{"formula": "Ag16Cd7CrSi8O32", "sg": "C2", "xc": "r2SCAN meta-GGA", "formation energy [eV per atom]": -1.50}
{"formula": "orthorhombic Zr2TiN", "sg": "Immm", "case": "Co in dilute solid solution", "xc": "r2SCAN meta-GGA", "heat of solution of Co [eV]": 1.63, "heat of solution of Co at saturation [eV]": 2.30, "change of volume by one atom of Co [Å³]": -5.9}
{"formula": "orthorhombic Y4PtCu3", "sg": "Pmm2", "case": "neutral V(Y) center", "xc": "r2SCAN meta-GGA", "change of the net moment by a vacancy [μB]": 0.00}
{"formula": "orthorhombic Rb2HgSe2", "sg": "Pbam", "xc": "r2SCAN+rVV10", "net magnetic moment [μB per atom]": 0.00}
{"formula": "tetragonal HfTaSe", "sg": "P4/nmm", "xc": "r2SCAN+D4", "net magnetic moment [μB per atom]": 0.00}
{"formula": "tetragonal ScZr2In", "sg": "I4/mmm", "xc": "r2SCAN+rVV10", "formation energy [eV per atom]": -0.31}
{"formula": "orthorhombic NaSn2Te3", "sg": "Pnma", "xc": "r2SCAN+rVV10", "theoretical band gap [eV]": 0.00}
{"formula": "YS2", "sg": "C2/m", "xc": "DD-RSH-CAM with spin-orbit coupling", "theoretical excess of the least direct gap over the band gap by DD-RSH-CAM [eV]": 0.25}
{"formula": "trigonal SrZn2P2", "sg": "P-3m1", "xc": "HSE06 hybrid DFT", "net magnetic moment [μB per atom]": 0.00}
{"formula": "hexagonal YbAuSn", "sg": "P-6m2", "xc": "r2SCAN+rVV10", "elongation of the equilibrium shape": 1, "flatness of the equilibrium shape": 1.18, "mean surface energy of the equilibrium shape [J/m²]": 1.174, "formation energy of a 5 nm particle [eV per atom]": -0.628, "sphericity of the equilibrium shape": 0.95}
{"formula": "rhombohedral Pr2PdZn16", "sg": "R3m", "case": "(01-12) facet", "xc": "r2SCAN meta-GGA", "surface energy [J/m²]": 1.24}
{"formula": "BiTaO4", "sg": "Pnna", "xc": "HSE06 hybrid DFT", "theoretical least direct gap [eV]": 4.47, "theoretical band gap with spin-orbit coupling [eV]": 4.16, "experiment": "BiTaO4 (P-1): band gap = 2.77 eV (powder, UV-visible diffuse reflectance); BiTaO4 (phase not stated): band gap = 2.7 eV"}
{"formula": "tetragonal La2MgPd2", "sg": "P4/mbm", "case": "neutral V(Pd) center", "xc": "r2SCAN meta-GGA", "change of the net moment by a vacancy [μB]": 0.00}
{"formula": "orthorhombic TaTe3", "sg": "Cmcm", "xc": "r2SCAN+rVV10", "volume [Å³ per atom]": 27.0}
{"formula": "Sc3Ni7Si4", "sg": "C2/m", "xc": "r2SCAN meta-GGA", "formation energy [eV per atom]": -0.74}
{"formula": "cubic nickel orthosilicate", "sg": "Fd-3m", "case": "(100) facet", "xc": "r2SCAN+U", "surface energy [J/m²]": 1.62}
{"formula": "trigonal CdBiAs", "sg": "P3m1", "case": "(11-20) facet", "xc": "r2SCAN+rVV10", "remark": "perhaps lowered by a distortion", "surface energy [J/m²]": 0.53}
{"formula": "hexagonal ScMn6Sn6", "sg": "P6/mmm", "xc": "r2SCAN meta-GGA", "density [g/cm³]": 7.39, "energy above competing phases [meV/atom]": 4, "cohesive energy [eV/atom]": 3.44, "states at Fermi level [per eV per atom]": 0.55}
{"formula": "wurtzite-kesterite copper zinc silicon sulfide", "xc": "r2SCAN meta-GGA", "density [g/cm³]": 4.04, "energy above competing phases [meV/atom]": -17, "cohesive energy [eV/atom]": 3.90, "experiment": "Cu2ZnSiS4 (orthorhombic, Pmn21): density = 3.94 g/cm³"}
{"formula": "monoclinic potassium tetraiodozincate", "sg": "P21/m", "xc": "a hybrid's calculation of manganese's light (HSE06 ΔSCF on r2SCAN+U's structure, scaled to measurement)", "energy of Mn²⁺'s emission [eV]": 2.19}
{"formula": "sillenite Bi12TiO20", "xc": "r2SCAN+rVV10", "density [g/cm³]": 9.17, "energy above competing phases [meV/atom]": -6, "cohesive energy [eV/atom]": 4.35, "experiment": "density = 9074 kg/m³"}
{"formula": "trigonal Sc2AlH2", "sg": "P-3m1", "case": "(11-20) facet", "xc": "r2SCAN meta-GGA", "work function [eV]": 2.89}
{"formula": "CuAsSe", "sg": "Pbcn", "case": "As vacancy", "xc": "a hydrogen-like model (on r2SCAN's band mass)", "remark": "a hydrogen-like estimate", "defect's acceptor level by HSE06, above the valence-band top [eV]": 0.02}
{"formula": "orthorhombic PtSbTe", "sg": "Pbca", "xc": "r2SCAN+rVV10", "shear modulus [GPa]": 33, "Young's modulus [GPa]": 89}